Hf3 Se5 Te3 Ti1 (#156), uniaxially strained by +2.4% along [1-100]
functional: rev-vdW-DF2
volume: 26 Å³ per atom

Cr5 Se2 Te6 (#12)
functional: PBEsol
volume: 23 Å³ per atom

Cd1 Cu2 Ga2 S6 Zn1 (#1), biaxially strained by -1.2% in the (001) plane
functional: HSE06
volume: 20 Å³ per atom

orthorhombic CaVO3 (Pnma)
functional: OFR2
volume: 11 Å³ per atom

Sb4 Zr5 (#193)
functional: PBEsol
volume: 22 Å³ per atom

Ag2 Ir1 Mo2 Pt3 (#25), uniaxially strained by -2% along [001]
functional: PET-OMat-S (machine-learned potential)
volume: 16 Å³ per atom

Bi1 Pd1 Rh1 (#129)
functional: SCAN+rVV10
volume: 18 Å³ per atom

μ-Nb6Co7 (R-3m)
functional: HSE06
volume: 14 Å³ per atom

Sb4 Se3 (#166), biaxially strained by +1.5% in the (0001) plane
functional: PET-OMAD-S+D3(BJ) (machine-learned potential)
volume: 26 Å³ per atom

Ni1 O4 V1 (#13), at a pressure of 1.5 GPa
functional: r2SCAN
volume: 9 Å³ per atom

Ca2PbCl6 (P-31m), -1.5% biaxial strain in the (0001) plane
functional: r²SCAN+D3(BJ)
volume: 28 Å³ per atom

Te1 Zn1 (#62), at a pressure of 1 GPa
functional: PBEsol
volume: 27 Å³ per atom
lab value: Te1 Zn1 (F-43m) at ambient pressure: volume = 28.22 Å³/atom (diffraction)

Ag1 Co1 Ni1 (#156)
functional: EAM (force field)
volume: 13 Å³ per atom

CrAu6In (P4/mmm), spins alternating (110) planes
functional: PBEsol
volume: 17 Å³ per atom

C16H15 (#2), at a pressure of 2 GPa
functional: r²SCAN+D4
volume: 8 Å³ per atom

ordered Ga0.5Al0.5P (#8)
functional: r2SCAN
volume: 20 Å³ per atom

C6H7N3OS (#14), at a pressure of 4 GPa
functional: HSE06+D3
volume: 9 Å³ per atom
lab value: C6H7N3OS (P21/c) at ambient pressure: volume = 9.96 Å³/atom (294 K, diffraction)

As1 In6 P4 Sb1 (#21)
functional: r2SCAN
volume: 28 Å³ per atom

Ba1 Li1 P1 (#194)
functional: PBEsol
volume: 25 Å³ per atom

B1 P4 Sc3 (#160)
functional: PET-MAD-S 1.6 (machine-learned potential)
volume: 22 Å³ per atom

As2 Ga3 N1 (#156)
functional: r2SCAN
volume: 19 Å³ per atom

Cu1 V7 (#139)
functional: HSE06
volume: 13 Å³ per atom

alpha-Cs2CdI4
functional: r2SCAN
volume: 51 Å³ per atom
lab value: volume = 48.66 Å³/atom (295 K, diffraction)

As1 C2 Mn4 Ni1 (#187), biaxially strained by -0.8% in the (11-20) plane
functional: r2SCAN
remark: doubtful
volume: 11 Å³ per atom